First-principles data

LiInO2 (I41/amd), +1.2% biaxial strain in the (001) plane by HSE06@PBE => computed direct band gap 3.687 eV
Bi₃SbSe₆, free-standing 2D crystal by HSE06@PBE => computed direct band gap 1.548 eV
Li₂TaNbO₆ (R3) by DFT-r2SCAN => computed direct band gap 3.969 eV
WMoSe₄, free-standing 2D crystal by WC => computed direct band gap 1.556 eV
Sn₃SSe₅ (P3m1) by HSEsol => computed direct band gap 1.402 eV [measured: Sn3SSe5 (alloy, P-3m1): optical gap = 1.41 eV (300 K, piezoreflectance)]
LuYAl2O6 (Imm2) by DFT-HSE06 => computed direct band gap 6.216 eV
MgCd₃O₄ (P3m1), uniaxial [0001] strain of -0.5% by HSE06@PBE => computed direct band gap 1.450 eV
bismuth selenide (Bi₂Se₃) (Pnma), (010) biaxial strain, ε = -1.5% by DFT (LDA) (remark: doubtful: the k-points may have missed a band edge, or a crossing of bands) => computed direct band gap 0.881 eV [measured: unstrained Bi2Se3 (R-3m): band gap = 0.3 eV (298 K)]
InAlO₃ (R3c), (0001) biaxial strain, ε = +4.5% by PBE+D3 => computed direct band gap 1.762 eV
GaAl3P3As (R3m), +2.4% uniaxial strain along [0001], other dimensions held by DFT (LDA) => computed direct band gap 1.610 eV
Ga2TiO5 (C2/c), +0.8% uniaxial strain along [010] by PBE0 => computed direct band gap 4.885 eV
tetragonal SrHfO3 (I4/mcm) by optB88-vdW => computed direct band gap 4.276 eV [measured: SrHfO3 (Pnma): band gap = 6.1 eV (film, spectroscopic ellipsometry)]
Ba₃ZrTi₂O₉ (P4mm) by PW91 => computed direct band gap 2.001 eV
PbFCl-type calcium hydride bromide, (001) biaxial strain, ε = +2% by GW (G0W0 from PBE) => computed direct band gap 5.994 eV
Hf3ZrO8 (P-4m2) by HSE06@PBE => computed direct band gap 6.345 eV
vacancy-ordered double perovskite cesium tellurium chloride by DFT-r2SCAN => computed direct band gap 3.073 eV